- BeAg2SnS4 (I-42m): PBEsol compression modulus 70 GPa
- SrTiF6 (R-3m), -0.75% biaxial strain in the (0001) plane: SOGGA (remark: without LO-TO splitting) highest-frequency Γ mode without LO–TO splitting 624 1/cm
- tetragonal NiAu (P4/nmm): r2SCAN lattice parameter along the a axis 2.834 Å, density 15.05 g/cm3, average nearest-neighbor distance 2.530 Å, shortest Ni nearest-neighbour distance 2.392 Å
- cubic Ca<sub>6</sub>InGaO<sub>2</sub> (Fm-3m): PBEsol (remark: without LO-TO splitting) highest-frequency Γ mode without LO–TO splitting 334 1/cm
- monoclinic KHS (P2<sub>1</sub>/m), +2.4% biaxial strain in the (001) plane, other dimensions held: BEEF-vdW calculated bandgap 3.24 eV
- tetragonal Ti<sub>4</sub>TaAg<sub>3</sub>Al<sub>2</sub> (P4mm): PBEsol compression modulus 134 GPa
- tetragonal CaPdN (P4/mmm): WC density of states N(E) averaged over approximately E<sub>F</sub> ± 0.2 eV 0.522 states/eV per atom, average electron speed at the Fermi level 4.862 10⁵ m/s
- Rh2O3(II)-type Ga<sub>2</sub>O<sub>3</sub>, +1% uniaxial strain along [001]: PBEsol (remark: without LO-TO splitting) highest-frequency Γ mode without LO–TO splitting 696 1/cm [experiment: Ga2O3 (C2/m): highest zone-centre phonon = 767 cm⁻¹ (at room temperature, by Raman scattering, on a single crystal)]
- monoclinic Nb<sub>2</sub>Ta (C2/m), +1% uniaxial strain along [100]: r2SCAN calculated bandgap 0.00 eV
- rhombohedral MgBiO<sub>3</sub> (R-3): HISS calculated bandgap 2.72 eV
- rhombohedral NiSiO<sub>3</sub> (R-3), -0.75% uniaxial strain along [0001]: MACE-MPA-0 (machine-learned potential) (remark: without LO-TO splitting) highest-frequency Γ mode without LO–TO splitting 769 1/cm
- Co2AgAl2 (Cm): HSE06 calculated bandgap 0.00 eV
- Ra2LaAsO6 (Fm-3m): r2SCAN (remark: doubtful) hole effective mass (harmonic mean over directions) 1.989 m_e
- tetragonal ScZr<sub>2</sub>Al (I-4m2): r2SCAN ΔH<sub>f</sub> -0.27 eV atom⁻¹
- AgMg2GaO4 (I-42m): PBEsol+U effective mass of electrons 0.27 m_e
- trigonal RbPtO<sub>6</sub>I (P312): SevenNet-0 (machine-learned potential) compression modulus 46 GPa
- hexagonal YNi<sub>3</sub>Zn<sub>2</sub> (P6/mmm): SevenNet-l3i5 (machine-learned potential) ΔH<sub>f</sub> -0.41 eV atom⁻¹
- orthorhombic Ti<sub>4</sub>PtZn (Cmmm), on the lattice of Hf4PtZn: PBEsol+DMFT largest lasting magnetic moment of any d shell in the paramagnetic regime 0.206 μB, instantaneous d-shell moment (maximum over sites) 1.694 μB, quasiparticle mass renormalisation 1.217
- orthorhombic VRu<sub>2</sub> (Immm), +1.6% biaxial strain in the (100) plane, other dimensions held: r2SCAN (remark: without LO-TO splitting) highest-frequency Γ mode without LO–TO splitting 221 1/cm
- monoclinic SrMg<sub>3</sub>SnN<sub>4</sub> (Cm): r2SCAN+rVV10 ΔH<sub>f</sub> -0.80 eV atom⁻¹
- cubic Be<sub>4</sub>IrIn (F-43m): B3PW91 calculated bandgap 0.84 eV
- LaLu3O6 (Pmn21), +2% biaxial strain in the (100) plane: r2SCAN volume 13.3 Å3/atom
- hexagonal Ni<sub>6</sub>GeSi<sub>2</sub> (P-6), on the lattice of Pd6GeSi2: PBEsol density of states N(E) averaged over approximately E<sub>F</sub> ± 0.2 eV 0.410 states/eV per atom
- Ag2VPO6 (C2/m): r2SCAN (remark: without LO-TO splitting) highest-frequency Γ mode without LO–TO splitting 1064 1/cm
- hexagonal AgIn<sub>5</sub> (P-62m): LDA ΔH<sub>f</sub> 0.05 eV atom⁻¹
- cubic PdIn (Pm-3m): MS2 density of states N(E) averaged over approximately E<sub>F</sub> ± 0.4 eV 0.335 states/eV per atom
- rhombohedral HgBe<sub>3</sub>S<sub>3</sub>Se (R3m), +1% uniaxial strain along [11-20]: vdW-DF2 E<sub>strain</sub> 0.452 meV/atom, axial stress under uniaxial loading (tensile positive) 0.810 GPa
- tetragonal Zr<sub>2</sub>GaSb<sub>3</sub> (P-4m2), +2.4% shear strain between [100] and [001]: PBEsol density of states N(E) averaged over approximately E<sub>F</sub> ± 0.2 eV 0.364 states/eV per atom, E<sub>strain</sub> 2.512 meV/atom, shearing stress 1.524 GPa
- triclinic In<sub>2</sub>TeS<sub>5</sub> (P1): r2SCAN volume 29.0 Å3/atom
- tetragonal Al<sub>2</sub>GeSe (I-42d), +3% biaxial strain in the (001) plane: r2SCAN (remark: without LO-TO splitting) highest-frequency Γ mode without LO–TO splitting 379 1/cm
- hexagonal PdTe, -1.2% biaxial strain in the (10-10) plane: r2SCAN volume 21.6 Å3/atom [experiment: unstrained PdTe (P63/mmc): volume = 21.17 Å³/atom (diffraction)]
- trigonal AlZr (P-3m1): PBEsol ρ<sub>0λ</sub> within the basal plane 9.455 10⁻¹⁶ Ω m², product of resistivity and electron mean free path along the c direction 29.87 10⁻¹⁶ Ω m²